DFT results

crystal	symmetry	system	functional	result	observed
Ag2O	Fm-3m	on the lattice of Na2O	LDA	D(EF) 0.846 states/eV per atom; average Fermi velocity 1.155 10⁵ m/s; C11 255.1 GPa; C12 153.8 GPa; C44 -9.78 GPa	-
Al2AsSb	No. 156	-	r2SCAN	calculated band gap 0.75 eV	-
HfNbO4	No. 7	-	MS2	calculated band gap 0.00 eV	-
SnSi3	P-4m2	+3% biaxial strain in the (001) plane	PET-OMat-S (machine-learned potential)	volume per atom 24.6 Å3/atom	-
Ta3MoC4	No. 221	-	PET-OMat-S (machine-learned potential)	Hill shear modulus 180.9 GPa; E_VRH 457.9 GPa; C11 656.4 GPa; C12 159.4 GPa; C44 146.0 GPa; polycrystalline Poisson's ratio ν (Hill average) 0.265	-
HfWN2	No. 187	-	PBE	bulk modulus B 292 GPa	-
MoSSe	-	2D slab, uniaxially strained in-plane by +2%, normal to a shortest lattice vector	HSE06	calculated band gap 2.08 eV	-
Zr2CN	P3m1	-	MACE-MPA-0 (machine-learned potential)	volume per atom 12.7 Å3/atom	-
Ta2IrCo5	No. 38	(010) plane strained biaxially by -1.2%	PBEsol	calculated band gap 0.00 eV	-
CaCo2P2	No. 139	-	revPBE	near-Fermi-level density of states (DOS, window half-width ≈ 0.2 eV) 0.533 states/eV per atom; spin polarization ratio near the Fermi energy 30.59 %; maximum site-projected spin moment 0.549 μ_B	ordered moment = 0.32 μB (for Co, by neutron diffraction, on a powder)
PbSi3	R3m	-	LDA	volume per atom 23.3 Å3/atom	-
CrF2	No. 14	+1.5% uniaxial strain parallel to [100]	LAK	magnetization M 1.33 Bohr magnetons per atom	-